Computed values

Calculations on Mn3B4 (space group Immm) with MACE-MPA-0 (machine-learned potential) yield an atomic volume of 7.5 Å³/atom. Experiment gives Mn3B4 (Immm) a volume of 8.24 Å³/atom (diffraction).
Calculations on triclinic Hf₄NbMoSe₆Te₆ (space group P1, No. 1) with PET-OMat-S (machine-learned potential) (remark: doubtful: it includes the strain energy of another functional's geometry) yield a formation energy from the elements of -0.84 eV/atom.
With DFT (LDA), we obtain for cubic MnFe₂Si (space group Fm3̄m, No. 225) (under biaxial strain of +1% in the (001) plane) a magnetization M of 0.75 μB per atom. Experiment gives unstrained MnFe2Si (Fm-3m) a saturation moment per atom of 0.65 μB (magnetization).
Calculations on orthorhombic HfZr₂GeO₈ (space group Cmmm, No. 65) with DFT-r2SCAN yield a θ_D^el of 599.9 K.
With PBEsol+D3(BJ), we obtain for orthorhombic In₃Sn₅ (space group Pmmm, No. 47) (remark: doubtful: it includes the strain energy of another functional's geometry) a formation energy from the elements of -0.03 eV/atom.
With DFT-PBEsol, we obtain for monoclinic HgCd₂SSe₂ (space group Cm, No. 8) (remark: doubtful: the gap is so narrow that the bands may be crossed or inverted) a calculated minimum direct band gap of 0.076 eV.
With EAM (force field), we obtain for TaPt3 (space group Fm-3m) (remark: without LO-TO splitting) an ω_max(Γ) of 128 cm-1.
Calculations on monoclinic In₂SSeTe (space group Pm, No. 6) with PET-OMat-S+D3(BJ) (machine-learned potential) yield an atomic volume of 28.3 Å³/atom.